Simulation summary

formula; symmetry; system; method; remark; result; experiment
bismuth(III) telluride; Pnma, No. 62; -; HSE06+D3; -; calculated energy gap 0.70 eV; Bi2Te3 (rhombohedral tetradymite, R-3m): band gap = 0.13 eV (earlier experiments)
HgSnAs2; I-42d, No. 122; (103) surface; r²SCAN+rVV10; -; surface energy 0.57 J m-2; -
Cd3SeS2; Fdd2, No. 43; -; r²SCAN+rVV10; -; heat of formation -0.76 eV per atom; -
Ga2MoO6; P42/mnm; (110) surface; r²SCAN; -; surface energy 0.57 J m-2; -
ytterbium manganite; Pnma, No. 62; -; r²SCAN+U; the magnetic order is undecided; "largest local moment 3.30 μ_B; saturation magnetisation μ_0M_s 0.64 T; magnitude of the spin polarization at the Fermi level 100 %; FM stabilisation energy against the most favourable competing order -10 meV per magnetic atom"; YbMnO3 (hexagonal manganite, P63cm): ordered moment = 3.41 μB (single crystal, for Mn, 13 K, single-crystal neutron diffraction)
UZr2N3; Pnma, No. 62; -; r²SCAN; -; magnetic moment 0.00 μB per atom; -
Ho6CoTe2; Amm2, No. 38; -; r²SCAN; -; "mass density 9.30 g/cm^3; signed distance to the hull of all other phases (positive above) 18 meV/atom; density of states at the Fermi energy 0.78 per eV per atom"; -
Zn4TeSe3; R3m, No. 160; -; DD-r²SCANH with spin-orbit coupling; -; offset of the lowest direct gap above the band gap computed with DD-r²SCANH 0.00 eV; -